lithium iodide (LiI) (space group P6_3mc), (10-10) facet, 4.0 Å slab | TPSS | calculated energy band gap 5.10 eV [expt.: LiI (P63mc): optical gap 6.12 eV (film, exciton spectrum)]
cobalt monoboride (CoB) (space group Pnma), (001) facet, 3.9 Å slab | PBEsol | calculated energy band gap 0.00 eV [expt.: bulk CoB (Pnma): band gap 0 eV (a metal, no gap)]
BiSbSeTe2 (space group R3m), nanosheet, 1 ML | HSE06 | calculated energy band gap 1.22 eV
cuprite copper(I) oxide, (111) facet, 12.5 Å slab | r²SCAN+rVV10 | calculated energy band gap 0.60 eV [expt.: bulk Cu2O (cuprite, Pn-3m): band gap 2.17 eV (single crystal, 1.2 K, optical absorption)]
ordered Sc0.8Al0.2N (space group C2/m), (100) facet, 18.2 Å slab | PBEsol | calculated energy band gap 0.00 eV
4H-tin disulfide (space group P6_3mc), nanosheet, 1 ML | HSE06 | calculated energy band gap 2.43 eV [expt.: bulk SnS2 (4-layer polytype, P63mc): band gap 2.22 eV (optical absorption)]
Sn3ZrSe8, nanosheet | HSE06 | calculated energy band gap 0.88 eV
aluminum nitride (AlN) (space group P-6m2) | PBE0@PBE | calculated energy band gap 3.64 eV [expt.: AlN (P63mc): band gap 6.28 eV]
rocksalt lead telluride (space group Fm-3m), (001) facet, 9.7 Å slab | HSE06@PBE | calculated energy band gap 1.14 eV [expt.: bulk PbTe (NaCl type, Fm-3m): band gap 0.29 eV (at L)]
RbC2N3 (space group Pbcm), (010) surface, 9.8 Å film | HSE06@PBE | calculated energy band gap 5.57 eV
AuPd2Mn3 (space group Cmmm), (010) facet, 6.0 Å slab | PBEsol | calculated energy band gap 0.00 eV
LuOF (space group R-3m) | r2SCAN | calculated energy band gap 5.69 eV
AgKSiO3 (space group C2/c) | PBE | calculated energy band gap 1.69 eV
ordered Hf0.5Ti0.5S2 (space group Cmmm), (010) facet, 12.6 Å slab | HSE06 | calculated energy band gap 0.56 eV
bismuth telluride (Bi2Te3) (space group R-3m), nanosheet, 2-layer-thick film | HSE06 | calculated energy band gap 0.88 eV [expt.: Bi2Te3 (R-3m): band gap 0.5 eV (film, 1 layer, In situ ARPES)]
tetragonal germania | HSE06@PBE | calculated energy band gap 3.41 eV [expt.: optical gap 5.35 eV (rutile, direct-allowed transition)]
BiP (space group R3m), (11-20) surface, 10.2 Å film | SCAN | calculated energy band gap 0.37 eV
AlGaInAs3, (100)-oriented film, film thickness ca. 8 Å, Miller indices {100} in the underlying tetragonal lattice, Sb substitution at the outermost As positions | HSE06@PBE | calculated energy band gap 0.93 eV
Ni6Fe (space group C2/m) | PBE | calculated energy band gap 0.00 eV
ThGeO4 (space group I41/a), (001) surface, 8.6 Å film | HSE06 | calculated energy band gap 5.56 eV
hcp Ag (space group P63/mmc), (0001) surface, 19.1 Å film | PBE | calculated energy band gap 0.00 eV [expt.: bulk Ag (Fm-3m): band gap 0 eV (a metal, no gap)]
alpha-quartz SiO2 (space group P3221) | HSE06 | calculated energy band gap 7.73 eV [expt.: band gap 9.0 eV (quartz, approximate)]
In3PAsSb (space group P3m1), (11-20) facet, 8.7 Å slab | HSE06 | calculated energy band gap 1.54 eV
MgIn (space group P4/mmm), (110) surface, 13.7 Å film | LDA | calculated energy band gap 0.00 eV
fcc zirconium | MS2 | calculated energy band gap 0.00 eV [expt.: Zr (hexagonal, P63/mmc): band gap 0 eV (a metal, no gap)]
ordered GaP0.4As0.6 (space group Imm2), (100) facet, 5.9 Å slab | HSE06@PBE | calculated energy band gap 0.93 eV [expt.: bulk GaP0.4As0.6 (alloy, F-43m): band gap 1.91 eV (300 K)]
PbSnBa2S4 (space group P2_1) | LDA | calculated energy band gap 1.41 eV
wurtzite ZnTe (space group P63mc) | PBE | calculated energy band gap 1.10 eV [expt.: ZnTe (P63mc): band gap 2.3 eV (nanostructure, micro-photoluminescence of single nanowires at room temperature)]
BiZnCaF (space group P4/nmm), (100) facet, 8.4 Å slab | PBEsol+D3(BJ) (remark: doubtful: the gap is so narrow that the bands may be crossed or inverted) | calculated energy band gap 0.11 eV
ZrTi2CN2 (space group P3m1), (11-20) facet, 9.3 Å slab | LDA | calculated energy band gap 0.00 eV
AuAgK4P2 (space group C2/m) | HSE06 | calculated energy band gap 1.68 eV
Ni2PClBr2 (space group Pmm2), sheet, 2 layers | PBE+D3(BJ) | calculated energy band gap 0.00 eV